compound & symmetry & case & functional & remark & result & experimental value \\
\hline
Ag2 Cl6 Ti1 & R-3 & in the unit cell of Ag2ZrCl6 & PBEsol+DMFT & - & largest screened d-shell local moment in the paramagnetic phase 0.021 μ_B; largest unscreened (instantaneous) d-shell local moment 1.283 μ_B & - \\
δ-WN & P-6m2 & under biaxial strain of -1% in the (10-10) plane & HSE06 & - & V/N 9.9 Å3/atom & unstrained WN (P-6m2): volume 10.23 Å³/atom (diffraction) \\
Al1 In1 Ti1 Y1 & P4mm & - & PBEsol & not the ground state & V/N 20.6 Å3/atom & - \\
Au1 Bi2 K5 & R-3m & - & PBEsol & - & lowest zone-centre optic mode frequency (negative when imaginary) 25.89 cm⁻¹ & - \\
Al1 As1 Ga3 N3 & Cm & - & PBEsol & - & V/N 13.5 Å3/atom & - \\
Bi1 La1 O2 Se1 & P2_1/m & - & LDA & - & conduction-band effective mass 0.83 m₀ & - \\
ordered Sc0.2In0.6Al0.2N & R3m & - & TM & - & conduction-band effective mass 0.12 m₀ & - \\
Al1 Ca1 Nb1 O6 Sr1 & F-43m & - & PBEsol & - & G_VRH 108.8 GPa; E_VRH 272.3 GPa; maximum phonon frequency at Γ (simulation cell) 864.7 cm⁻¹; Hill-averaged Poisson ratio 0.251; polycrystalline longitudinal elastic wave velocity vl 8.112 km/s; polycrystalline transverse sound velocity 4.676 km/s & - \\
HgIn4Sb4Se & R3m & - & PET-OMat-S (machine-learned potential) & - & V/N 35.6 Å3/atom & - \\
Cu1 Pd2 Zn1 & Fm-3m & in the unit cell of MgPd2Cu & HISS+SOC & - & calculated bandgap energy 0.00 eV & - \\
Ag1 O4 Se1 & P-1 & in the unit cell of AgSO4 & PBEsol & without LO-TO splitting & ω_max(Γ) 830 cm⁻¹ & - \\
Al2 Mg1 Te4 & P-42m & - & PBEsol & - & conduction-band effective mass 0.23 m₀ & - \\
Br6 K2 Th1 & P-31m & uniaxial strain ε = -1% along [11-20] & r²SCAN+D3(BJ) & without LO-TO splitting & ω_max(Γ) 177 cm⁻¹ & - \\
Cr2 Sn1 & I4/mmm & - & r²SCAN & - & lowest zone-centre optic mode frequency (negative when imaginary) 180.4 cm⁻¹ & - \\
Ag1 Pd2 Pt1 & P4/mmm & - & PBEsol & - & bulk modulus 200 GPa & - \\
ordered Zn2Al0.5Ga1.5O5 & Fmm2 & - & LDA & - & calculated direct band gap 0.830 eV & - \\
Fe1 W3 & Cmmm & - & SevenNet-l3i5 (machine-learned potential) & doubtful: it relaxed to a cell whose proportions differ from the given one's by over 8% & G_VRH 95.39 GPa; E_VRH 261.2 GPa; Hill-averaged Poisson ratio 0.369; polycrystalline longitudinal elastic wave velocity vl 5.135 km/s; polycrystalline transverse sound velocity 2.338 km/s; θD from elastic constants 322.2 K & - \\
As1 Ba2 & I4/mmm & under biaxial strain of +1.5% in the (100) plane & HSE03 & - & V/N 39.1 Å3/atom & unstrained As1 Ba2 (I4/mmm): volume 38.07 Å³/atom (diffraction) \\
ordered InOI0.75Br0.25 & Cm & - & HSE06+D3(BJ) & - & conduction-band effective mass 0.21 m₀ & - \\
Mg2 O8 Os1 Ru1 & P2 & - & r²SCAN+rVV10 & - & V/N 10.7 Å3/atom & - \\
ordered In0.75Al0.25P0.75Sb0.25 & R3m & under +3.38% shear between [0001] and [11-20] & PBEsol & - & calculated bandgap energy 0.00 eV & - \\
Cd1 Se1 & P4_2/mnm & under +2.4% shear between [110] and [001] & HSE06 & - & calculated bandgap energy 1.61 eV & Cd1 Se1 (phase not stated): band gap 1.7 eV (n-type electrode) \\
Al2BiPTe4 & P2/m & - & HSE06 & - & calculated bandgap energy 0.00 eV & - \\
ordered ZnSiP0.5As1.5 & C2 & under biaxial strain of +2% in the (001) plane & PET-OMat-S (machine-learned potential) & - & energy difference ΔE with respect to the unstrained lattice 7.356 meV atom⁻¹; average in-plane stress (tensile positive) 2.664 GPa & - \\